Simulation summary

- double perovskite Ca2FeOsO6 (P21/c), (010) surface, 11.0 Å film: r2SCAN+rVV10 (remark: doubtful: the run may have ended in a false, metastable or unconverged electronic or spin state) VBM depth below vacuum 4.99 eV
- RhNi5Cu6 (P2/m), (001) surface, 12.3 Å film: r2SCAN meta-GGA (remark: doubtful) surface formation energy 1.84 J/m²
- Na3LiWO5 (P-1), (010) surface, 11.4 Å film: HSE06 hybrid DFT surface formation energy 0.77 J/m²
- hexagonal FeBaO<sub>3</sub>, K on the Ba site (site 2 of 2), 1 out of 6: MS-PBEl near-Fermi-level density of states (DOS, window half-width ≈ 0.4 eV) 0.169 states/eV per atom, electron spin polarization in an energy window around E<sub>F</sub> -93.59 %, net magnetic moment of the simulation cell (spin only) 21 μB, largest atomic spin magnetic moment 3.830 μB
- Al<sub>4</sub>As<sub>3</sub>Sb (No. 38), neutral Al-site vacancy (site 2 of 5), 48-atom supercell, referenced to the pure elements: r2SCAN meta-GGA (remark: doubtful) formation energy 3.32 eV
- Cu2Ti3O8 (C2/m), Zr substituting for Ti (site 1 of 2), 1 in 6: B3LYP (remark: not the ground state) calculated width of the largest electronic gap close to E<sub>F</sub> 3.038 eV, calculated electronic gap between occupied and empty levels 3.038 eV, net magnetic moment of the simulation cell (spin only) 4 μB, largest atomic spin magnetic moment 0.733 μB
- MnFe2Ge3 (Cmmm), Al substituting for Ge (site 2 of 2), 1 in 18: r2SCAN meta-GGA lattice parameter a 4.972 Å, unit-cell parameter b 8.664 Å, lattice constant c 4.119 Å, ⟨d<sub>NN</sub>⟩ (dopant site, 6-fold coordination) 2.540 Å, volumetric strain based on volume per atom -0.209 %
- CoTi<sub>2</sub> (No. 227), Nb on the Ti site (6-fold site), 1 out of 16: DFT-LDA (remark: doubtful: it includes the strain energy of another functional's geometry) substitutional energy 0.60 eV
- rhombohedral bismuth selenide: HSE06 hybrid DFT calculated width of the largest electronic gap close to E<sub>F</sub> 0.830 eV, calculated electronic gap between occupied and empty levels 0.830 eV [measured: band gap = 0.28 eV (tetradymite type)]
- V3Zn2N (P4132): PBEsol+U calculated electronic gap between occupied and empty levels 0.000 eV
- CoRuCaSi<sub>2</sub> (No. 119), Ni on the Co site, 1 out of 5: HSE06 hybrid DFT (remark: doubtful: it includes the strain energy of another functional's geometry) substitutional energy -0.83 eV
- sodium bifluoride (NaHF<sub>2</sub>) (No. 58), (001) facet, 8.6 Å thin film: DFT (PBEsol) VBM depth below vacuum 7.97 eV
- pyrite-type magnesium peroxide, As on the Mg site, 1 out of 16: DFT-LDA net magnetic moment of the simulation cell (spin only) 1 μB
- β-MoGe2 (I4/mmm): r2SCAN+SOC V/N 15.0 Å3/atom [measured: MoGe2 (Pnma): volume = 15.65 Å³/atom (diffraction)]
- HgCd<sub>2</sub>Mg<sub>3</sub>S<sub>6</sub> (No. 156): HSE06 hybrid DFT calculated width of the largest electronic gap close to E<sub>F</sub> 2.067 eV, calculated electronic gap between occupied and empty levels 2.067 eV
- Hf2Ni3CuAl2 (P3m1), (11-20) surface, 4.1 Å film: r2SCAN+rVV10 electron work function 4.44 eV